Benchmark for Ba3FeS5 (Pnma)

Volume: calculated: r²SCAN+rVV10 26.73 Å³/atom | expt.: 27.94 Å³/atom (diffraction)